Simulation summary

- GeSi2N4 [Imma], +1.6% biaxial strain in the (001) plane: SevenNet-0 (machine-learned potential) energy relative to the unstrained cell 5.719 meV/atom, mean in-plane stress, positive in tension 6.190 GPa
- trigonal yttrium scandium aluminum nitride YScAlN3 [P3m1]: PBEsol shear modulus (Hill average) 122.8 GPa, Young's modulus (Hill average) 306.5 GPa, elastic constant C11 372.0 GPa, elastic constant C12 131.2 GPa, elastic constant C13 97.93 GPa
- tetragonal lead hafnium niobium oxide Pb2HfNbO6 [P4/mmm]: LDA (remark: doubtful: it includes the strain energy of another functional's geometry) energy of formation -2.67 eV per atom
- CsPbF3 [Amm2]: SevenNet-0 (machine-learned potential) volume 23.1 Å³ per atom [measured: CsPbF3 (Pm-3m): volume 21.77 Å³/atom (diffraction)]